With r2SCAN, we obtain for Mo3WN4 (P-6m2) a lattice constant a of 5.719 angstrom, a unit-cell parameter c of 2.857 angstrom, a theoretical density of 10.83 g/cc, a ⟨d_NN⟩ of 2.159 angstrom, a d_min(W–first shell) of 2.166 angstrom and a longest W–neighbour distance in the first coordination sphere of 2.166 angstrom.
Calculations on LiTaOsSi (F-43m, no. 216) with WC yield a volume per atom of 14 A^3/atom.
With PET-OMAD-S (machine-learned potential), we obtain for InGaN2 (R3m, no. 160) (under biaxial strain of +1% in the (0001) plane) an elastic strain energy of 2.353 meV atom⁻¹ and an average of the two in-plane principal stresses (tension taken as positive) of 2.818 GPa.
With HSE06, we obtain for Zr2Ti3Ir (R-3m, no. 166) a K_0 of 145 GPa.
Calculations on Rb4MgP2 (R-3m, no. 166) with r2SCAN yield a lattice constant a of 6.005 angstrom, a unit-cell parameter c of 27.70 angstrom, a theoretical density of 2.466 g/cc and a ⟨d_NN⟩ of 3.004 angstrom.
With vdW-DF-cx, we obtain for WSe3 (Pm-3m) a volume per atom of 30 A^3/atom.
With HSE06, we obtain for Ag2AsGaO4 (P-3m1, no. 164) a K_0 of 134 GPa.
With HSE06, we obtain for InGa3P3As (R3m, no. 160) (under biaxial strain of -1% in the (0001) plane) (remark: without LO-TO splitting) an ω_max(Γ) of 377 cm-1.
With LDA, we obtain for C49 HfSi2 (Cmcm) a volume per atom of 16 A^3/atom. Measurements on HfSi2 (Cmcm) find a volume of 16.23 Å³/atom (diffraction).
Calculations on LiTaO2 (P63/mmc, no. 194) with LDA yield an E_form of -2.7 eV per atom.
With MACE-MPA-0 (machine-learned potential), we obtain for Li2ScF5 (Immm, no. 71) (at 6 GPa) a volume per atom of 12 A^3/atom.
Calculations on KSeO2F (P21/m, no. 11) (+1.6% strain along the [100] axis, no transverse cell relaxation) with OFR2 yield an elastic strain energy of 0.467 meV atom⁻¹ and a uniaxial stress (tension positive) of 0.787 GPa.
With r2SCAN, we obtain for Ti2ZnIn (P4/mmm) a theoretical density of 6.713 g/cc, a ⟨d_NN⟩ of 2.867 angstrom, a lattice constant a of 4.054 angstrom, a unit-cell parameter c of 4.153 angstrom and a mean distance d_avg of the 12 nearest atoms from the In site of 2.890 angstrom.
With MS-B86bl, we obtain for PrOF (P4/nmm, no. 129) a net magnetic moment μ of 0.7 μ_B/atom.
Calculations on Ir2In2B (Immm, no. 71) (at 3 GPa) with HSE06 (remark: without LO-TO splitting) yield an ω_max(Γ) of 635 cm-1.
Calculations on PNO (P32, no. 145) with LDA yield a volume per atom of 11 A^3/atom.
Calculations on Ca2Pd (I4/mmm, no. 139) with r2SCAN yield a mean carrier speed at the Fermi energy of 5.205 10⁵ m/s, a direction-averaged Drude plasma frequency of 4.157 eV, a ħω_p,ab of 3.942 eV, a Drude plasma frequency for light polarized along c of 4.557 eV, a (ρλ)_avg over directions of 19.16 10⁻¹⁶ Ω m² and a ρλ figure of merit for basal-plane transport of 20.50 10⁻¹⁶ Ω m².
With rev-vdW-DF2, we obtain for NbV2In3 (C2/m, no. 12) an E_form of 0.2 eV per atom.
With PBEsol, we obtain for Cd2MgZn3Te6 (P1, no. 1) an E_form of -0.5 eV per atom.
With PBEsol, we obtain for Mg3La2Ag (Pmm2, no. 25) a volume per atom of 26 A^3/atom.
With BLYP, we obtain for SiS2 (Pna21, no. 33) ((001) plane strained biaxially by +1.5%, remaining dimensions unchanged) a calculated direct band gap of 3.295 eV.
With GLLB-SC, we obtain for BaTeI (Immm, no. 71) a calculated electronic band gap of 1.9 eV.
With HSE06, we obtain for Ba3Sr3As2PBr3 (Cm) a calculated electronic band gap of 2.0 eV.
With AM05, we obtain for Cd6HfO8 (Fm-3m) (remark: doubtful: the gap is so narrow that the bands may be crossed or inverted) a calculated electronic band gap of 0.1 eV.